Crystal, Space group, System, Method, Remark, Result, measured
Au4In3Sb, #139, "neutral Au_Sb defect, 32-atom cell, chemical potentials of the pure elements", DFT (r2SCAN), doubtful, defect formation energy 0.54 eV, -
Y2O3, #12, -, DFT (PBEsol), -, bulk modulus 151 GPa, "Y2O3 (Ia-3): bulk modulus 148.9 GPa (polycrystal, 99.7% dense, ultrasonic)"
Mg26SnTe27, F-43m, -, DFT (r2SCAN), -, calculated widest gap near the Fermi level 1.683 eV; calculated gap between filled and empty levels 1.683 eV, -
CsI4, P21/c, "(001) surface, 5.1 Å film", DFT (PBEsol), -, ionization potential 5.69 eV, -